We ran r²SCAN on K2Br3 (space group R-3c) (at 4 GPa) (remark: doubtful) and found that its DOS near EF (about ±0.2 eV) is 0.569 states/eV per atom.
When trigonal Se ([11-20] axis strained uniaxially by -1%) is calculated with r²SCAN+D3(BJ), the E(ε) − E(0) is 0.129 meV/atom and the axial stress under uniaxial loading (tensile positive) is -0.115 GPa.
We ran GGA-PBE on Ba2NbO6Y (space group Fm-3m) (+1.5% [111] uniaxial strain, lateral dimensions fixed) and found that its E(ε) − E(0) is 2.061 meV/atom and its axial stress under uniaxial loading (tensile positive) is 3.147 GPa.
We ran RPBE on Mn2Nb2ScTa (space group Imm2) (biaxial ε∥ = -2%, (001) plane) and found that its DOS near EF (about ±0.2 eV) is 0.691 states/eV per atom.
We ran GGA-PBE on Fe3Sb (space group Pm-3m) and found that its net magnetization is 1.88 Bohr magnetons per atom.
We ran PBE0@PBE on BaO6PbZr2 (space group Amm2) and found that its computed energy band gap is 5.86 eV.
When chalcopyrite LiGaTe2 (space group I-42d) is calculated with PBE+D3, the V/N is 29.4 A^3/atom.
When CdMnTe2 (space group P-3m1) is calculated with HSE, the computed energy band gap is 0.00 eV. In the lab, CdMnTe2 (alloy, F-43m) shows a band gap of 2.2 eV (293 K, optical absorption edge).
We ran PET-OMat-S (machine-learned potential) on Cu12SbSn3 (space group Pmm2) and found that its bulk elastic modulus is 100 GPa.
When MnNi2Pt (space group Pmmm) (+1% [001] uniaxial strain, lateral dimensions fixed) is calculated with GGA-PBE, the mean nearest-neighbour (NN) spacing is 2.615 Å, the shortest Mn–X distance (X in the first shell) is 2.611 Å and the longest center-to-vertex distance in the Mn coordination polyhedron is 2.697 Å.
We ran GGA-PBE on YInAlN3 (space group P21) and found that its V/N is 14.6 A^3/atom.
We ran GGA-PBEsol on CMgSSn (space group R3m) and found that its V/N is 20.1 A^3/atom.
We ran HSE06@PBE on Al2Ga5LaO12 (space group R3) and found that its computed energy band gap is 4.31 eV.
We ran GGA-PBE on β-N4Si3 (space group P63/m) (+2% biaxial strain in (0001), no Poisson relaxation) (remark: doubtful) and found that its E(ε) − E(0) is 14.65 meV/atom.
When As3Ga2In (space group P3m1) is calculated with LDA (remark: doubtful), the elastic constant C44 is 32.78 GPa, the Poisson's ratio from the Hill-averaged bulk and shear moduli is 0.276, the empirical Vickers hardness estimate is 5.340 GPa, the longitudinal sound velocity vl (polycrystalline) is 4.548 km s⁻¹, the transverse acoustic velocity vT in polycrystalline form is 2.531 km s⁻¹ and the elastic Debye temperature θD is 290.9 K.
When KGaSnO4 (space group P63) is calculated with MACE-MPA-0+D3(BJ) (machine-learned potential) (remark: without LO-TO splitting), the top zone-centre optical mode is 848 cm-1.